PBE0@PBE run on ordered GaTe0.5Se0.5, 2D sheet finished: calculated bandgap = 2.71 eV
RPBE run on Fe2Co3ZnO8 (Imm2) (remark: doubtful: it includes the strain energy of another functional's geometry) finished: formation energy per atom = -0.92 eV per atom
rev-vdW-DF2 run on WMo5 (C2/m), (100)-oriented surface, slab thickness = 3.8 Å finished: calculated bandgap = 0.00 eV
PET-OMat-S (machine-learned potential) run on wurtzite GaP, (10-10)-oriented surface, slab thickness = 16.6 Å finished: specific surface energy = 0.65 J/m^2; vs expt.: GaP (zinc-blende, F-43m): surface energy 1.9 J/m² ((110) face)
DFT (PBE) run on ordered LiBa0.5Sr0.5H3 (P4/mmm), O(H) (site 3 of 3), dopant: O, 16.7% finished: calculated widest DOS gap near the Fermi level EF = 2.061 eV, calculated HOMO-LUMO energy gap ΔEHL = 0.000 eV
PBE+D3(BJ) run on ordered In0.75Ga0.25Se0.75S0.25 (P3m1), I(Se) (site 2 of 3), 1 in every 12 substituted finished: lattice parameter a = 3.950 Å, unit cell dimension c = 16.45 Å, average of the 3 shortest interatomic distances from the doping site = 2.987 Å, change in average atomic volume = 1.706 %
PBE+D2 run on marcasite-type RuP2 (Pnnm), (100)-oriented surface, slab thickness = 10.2 Å finished: calculated bandgap = 0.00 eV; vs expt.: bulk RuP2 (Pnnm): optical gap 0.8 eV (single crystal, 298 K, contains 0.85 wt% Sn from flux, optical absorption edge)
DFT (PBEsol) run on ordered GeS0.5Se0.5 (Cm), (010)-oriented surface, slab thickness = 3.8 Å finished: electron affinity χ = 3.98 eV
DFT (r2SCAN) run on TiTaAl4 (Amm2) finished: electronic DOS in a window of about ±0.4 eV centered on the Fermi energy = 0.393 states/eV per atom
DFT-LDA run on NiAl (R-3m), (11-20)-oriented surface, slab thickness = 6.8 Å finished: E_vac − EF = 4.41 eV; vs expt.: NiAl (CsCl structure (B2), Pm-3m): work function 4.81 eV ((110) face, photoemission low-energy cutoff)
DFT (PBE) run on hcp Rh (P63/mmc) finished: electronic DOS in a window of about ±0.2 eV centered on the Fermi energy = 1.744 states/eV per atom
DFT (PBEsol) run on ordered HgS0.5Te0.5 (R3m), Sb(Te), 1 in every 7 substituted finished: electronic DOS in a window of about ±0.4 eV centered on the Fermi energy = 0.173 states/eV per atom
DFT (r2SCAN) run on ordered Ge0.5SiSn0.5C (I-4m2), P(Sn), 1 in every 5 substituted finished: lattice parameter a = 3.473 Å, unit cell dimension c = 14.84 Å, average of the 4 shortest interatomic distances from the doping site = 1.860 Å, change in average atomic volume = -3.429 %
hybrid DFT (HSE06) run on ordered Sc0.75Al0.125In0.125N (P2) finished: calculated bandgap = 1.83 eV
HSE06@PBE run on ordered W0.25Mo0.75Se2 (Pmm2) finished: calculated widest DOS gap near the Fermi level EF = 1.213 eV, calculated HOMO-LUMO energy gap ΔEHL = 1.213 eV
DFT (PBEsol) run on Na3AgO (Pm-3m) finished: maximum phonon frequency at Γ (simulation cell) = 342.1 cm⁻¹
DFT (PBE) run on MoSTe, neutral Te-on-S antisite in a sheet, 36-atom cell, from the pure elements finished: E_f = 0.62 eV
DFT (PBE) run on CuAl3 (P4/mmm), (110)-oriented surface, slab thickness = 5.9 Å finished: E_vac − EF = 4.48 eV
PBE+D3 run on Al3AsSb2 (Imm2), (010)-oriented surface, slab thickness = 19.1 Å finished: electron affinity χ = 4.17 eV
PBE0 run on Mg5ZnO6 (C2/m) finished: calculated widest DOS gap near the Fermi level EF = 6.346 eV, calculated HOMO-LUMO energy gap ΔEHL = 6.346 eV
PET-MAD-S 1.6+D3(BJ) (machine-learned potential) run on Bi3SbTe6 (Cm) finished: volume per atom = 34.5 Å^3/atom
DFT-LDA run on Sc2Ge2Te5 (P-3m1), neutral Te vacancy (next to 3 Ge and 3 Sc), 36-atom cell finished: calculated widest DOS gap near the Fermi level EF = 0.316 eV, calculated HOMO-LUMO energy gap ΔEHL = 0.316 eV
rSCAN run on SiS2 (P42/nmc), 2D sheet, 3-layer stack finished: harmonic average of the effective mass of holes over crystal directions = 0.624 mₑ
DFT (PBE) run on Sc2O3 (R-3c) finished: volume per atom = 11.9 Å^3/atom; vs expt.: Sc2O3 (Ia-3): volume 11.92 Å³/atom (diffraction)